Calculated properties

r2SCAN gives PbSnTe2 (R3m) (remark: without LO-TO splitting) a maximum zone-center phonon frequency (no LO-TO splitting) of 139 cm^-1. In the lab, Pb0.5Sn0.5Te (alloy, cubic rocksalt, Fm-3m) shows a highest zone-centre phonon of 41.13 cm⁻¹ (300 K, inelastic neutron scattering).
PBEsol gives SrCaO2 (Pnma) (remark: without LO-TO splitting) a maximum zone-center phonon frequency (no LO-TO splitting) of 564 cm^-1.
r2SCAN gives Zr3PdPt2Zn3In3 (Imm2) (external pressure of 5 GPa) (remark: without LO-TO splitting) a maximum zone-center phonon frequency (no LO-TO splitting) of 218 cm^-1.
PET-MAD-S 1.6 (machine-learned potential) predicts that Zr3HfN2 (Amm2) (remark: without LO-TO splitting) has a maximum zone-center phonon frequency (no LO-TO splitting) of 529 cm^-1.
PBEsol predicts that CoPd3 (I4/mmm) (remark: without LO-TO splitting) has a maximum zone-center phonon frequency (no LO-TO splitting) of 233 cm^-1.
r2SCAN predicts that Cd3HgZn2Te6 (Cm) (biaxially strained by +2% in the (100) plane) (remark: without LO-TO splitting) has a maximum zone-center phonon frequency (no LO-TO splitting) of 170 cm^-1.
PBEsol predicts that Ta3ZrC4 (Pmmm) (remark: without LO-TO splitting) has a maximum zone-center phonon frequency (no LO-TO splitting) of 675 cm^-1.
r2SCAN predicts that AlPS2Se2 (C2) (remark: without LO-TO splitting) has a maximum zone-center phonon frequency (no LO-TO splitting) of 532 cm^-1.
SOGGA predicts that CuSi2P3 (Imm2) (remark: without LO-TO splitting) has a maximum zone-center phonon frequency (no LO-TO splitting) of 522 cm^-1.
r2SCAN predicts that Ni6In5Sn (R32) (remark: without LO-TO splitting) has a maximum zone-center phonon frequency (no LO-TO splitting) of 227 cm^-1.
r2SCAN predicts that TiCu5 (Cmmm) (remark: without LO-TO splitting) has a maximum zone-center phonon frequency (no LO-TO splitting) of 263 cm^-1.
PET-OMat-S (machine-learned potential) predicts that InGaB4N6 (Cm) (remark: without LO-TO splitting) has a maximum zone-center phonon frequency (no LO-TO splitting) of 1286 cm^-1.
PBEsol gives CdSnZn2Te4 (I-4) (remark: without LO-TO splitting) a maximum zone-center phonon frequency (no LO-TO splitting) of 178 cm^-1.
PET-MAD-S 1.6 (machine-learned potential) predicts that Sn5HgSe6 (C2/m) (remark: without LO-TO splitting) has a maximum zone-center phonon frequency (no LO-TO splitting) of 136 cm^-1.
r2SCAN gives Hg3BeSe2Te2 (R3m) (remark: without LO-TO splitting) a maximum zone-center phonon frequency (no LO-TO splitting) of 476 cm^-1.
PET-OMat-S (machine-learned potential) predicts that Ti2Ni (I4/mcm) (on the lattice of Hf2Ni) (remark: without LO-TO splitting) has a maximum zone-center phonon frequency (no LO-TO splitting) of 199 cm^-1.